Co<sub>3</sub>Na<sub>2</sub>P<sub>2</sub>Cl<sub>2</sub> (C2/c, No. 15); PET-OMat-S (machine-learned potential); bulk modulus 21 GPa
TiCu (P-6m2); GGA-PBEsol; formation energy 0.10 eV/atom [experiment: TiCu (P4/nmm): formation enthalpy = -22.2 kJ/mol (powder, calorimetry)]